Calculated properties

r2SCAN meta-GGA run on monoclinic C2 N1 O3 Y6 (C2/m), at 6 GPa finished: volume = 14.4 Å³/atom
DFT (PBEsol) run on rhombohedral Ca1 Pt6 Sr3 Zn2 (R3m) finished: volume = 19.0 Å³/atom
DFT (PBEsol) run on In2S2Te (Immm) finished: lowest zone-centre optic mode frequency (negative when imaginary) = -38.74 1/cm
r2SCAN meta-GGA run on ZrTe4 (P4/mcc) finished: volume = 32.6 Å³/atom
HSE06 hybrid DFT run on rhombohedral Bi1 Ge1 Sb1 Se4 (R3m) finished: CBM effective mass = 0.49 m₀
DFT (PBEsol) run on monoclinic Hg1 I1 O2 Sb1 (P21/m) finished: vt (polycrystal) = 1.428 km/s, elastic Debye temperature θD = 166.5 K
AM05 run on tetragonal cesium niobate (CsNbO3) (P4mm) (remark: doubtful) finished: CBM effective mass = 0.48 m₀
MACE-MPA-0 (machine-learned potential) run on Sn3InO (Pm-3m) finished: volume = 23.2 Å³/atom
BEEF-vdW run on Zr6ScGa2P3 (C2/m) finished: mean density of states in a window of roughly ±0.4 eV centred on EF = 0.816 states/eV per atom
SOGGA run on CdMg2STe2 (C222) finished: heat of formation = -0.69 eV per atom
DFT-LDA run on tetragonal Ag2 Li1 S4 Sb1 (I-4) (remark: without LO-TO splitting) finished: top zone-centre optical mode = 424 1/cm
r2SCAN meta-GGA run on BeZnS2 (P3m1), -1% uniaxial strain along [1-100] finished: unit-cell parameter a = 3.596 Å, cell length c = 6.001 Å, D_calc = 3.400 g/cm³, mean nearest-neighbour distance = 2.163 Å, shortest S–neighbor distance in the first coordination shell = 2.099 Å, longest S bond length in the first coordination shell = 2.313 Å
r2SCAN meta-GGA run on LaRuIrB2 (I-4m2), on the lattice of LaRuCoB2 finished: resistivity ρ at 300 K = 24.0 micro-ohm cm
DFT (PBEsol) run on Sr3Ga2O6 (I4/mmm) finished: static dielectric constant ε0 = 17.1
PET-MAD-S 1.6 (machine-learned potential) run on tetragonal In1 Ru3 Ti2 (P4/mmm) (remark: without LO-TO splitting) finished: top zone-centre optical mode = 382 1/cm
DFT-LDA run on orthorhombic Mg1 Pb2 S1 Se2 (Imm2), +0.75% uniaxial strain along [100] finished: volume = 24.2 Å³/atom
HSE06+D3(BJ) run on trigonal S5 Se1 Sn3 (P31m), -0.75% biaxial strain in the (0001) plane finished: calculated VBM–CBM gap = 2.09 eV
r2SCAN meta-GGA run on triclinic As1 Au2 S4 Sb1 (P1), -2% biaxial strain in the (010) plane finished: longest S bond length in the first coordination shell = 2.759 Å, relative change in the (010) interplanar spacing = 1.766 %
DFT-LDA run on orthorhombic Al1 Cu1 Ni2 (Pmmm) finished: heat of formation = -0.38 eV per atom [measured: Al1 Cu1 Ni2 (alloy, Pm-3m): formation enthalpy -155.6 kJ/mol (high-temperature direct reaction calorimetry)]
r2SCAN meta-GGA run on orthorhombic Cu5 Ta1 (Cmmm) (remark: without LO-TO splitting) finished: top zone-centre optical mode = 224 1/cm
WC run on triclinic Mo1 Nb2 O8 (P1) finished: calculated minimum direct band gap = 2.474 eV
SCAN run on hexagonal Cu1 Zn6 Zr2 (P6/mmm) (remark: doubtful: it includes the strain energy of another functional's geometry) finished: heat of formation = -0.20 eV per atom
r²SCAN+D3(BJ) run on cubic germanium tetrafluoride (GeF4) (I-43m) finished: volume = 15.1 Å³/atom [measured: volume 16.50 Å³/atom (diffraction)]
DFT (PBEsol) run on tetragonal C3 Hf2 Ta1 (I4/mmm) finished: in-plane ρλ product = 12.95 10⁻¹⁶ Ω m², c-axis resistivity–mean free path product = 12.04 10⁻¹⁶ Ω m², νH = 0.191, speed of sound (longitudinal, polycrystalline) = 6.495 km/s, vt (polycrystal) = 4.014 km/s, elastic Debye temperature θD = 580.0 K
HSE06 hybrid DFT run on tetragonal Au1 Ta1 (P4/mmm) finished: volume = 17.3 Å³/atom
WC run on hexagonal nickel nitride, -1.2% biaxial strain in the (10-10) plane finished: mean density of states in a window of roughly ±0.2 eV centred on EF = 0.595 states/eV per atom
SevenNet-0 (machine-learned potential) run on rhombohedral Ca1 Ge1 In4 O8 (R3m) finished: arithmetic mean of the Voigt and Reuss shear moduli = 26.19 GPa, VRH Young's modulus = 71.76 GPa, elastic tensor component C11 = 166.4 GPa, elastic tensor component C12 = 95.12 GPa, elastic tensor component C13 = 62.25 GPa, elastic tensor component C33 = 100.7 GPa
PET-OMat-S (machine-learned potential) run on B3 beryllium telluride, -1.5% uniaxial strain along [110] finished: lowest zone-centre optic mode frequency (negative when imaginary) = 459.9 1/cm, isotropic average of the lattice thermal conductivity tensor at room temperature = 80.99 W m-1 K-1, orientation-averaged phonon thermal conductivity at room temperature for isotopically pure material = 161.2 W m-1 K-1
HSE06 hybrid DFT run on orthorhombic Ge3 Ta1 Ti2 (Pmmm) (remark: without LO-TO splitting) finished: top zone-centre optical mode = 286 1/cm
HSE06 hybrid DFT run on SrLa2Hg3 (P4/mmm), +3% shear strain between [100] and [001] finished: calculated VBM–CBM gap = 0.00 eV
HSE06 hybrid DFT run on rhombohedral Ba1 Cd1 Pd1 Sc1 (R3m) finished: volume = 29.9 Å³/atom
r2SCAN meta-GGA run on tetragonal Cd2 Mg1 N4 W1 (I-42m) finished: CBM effective mass = 0.55 m₀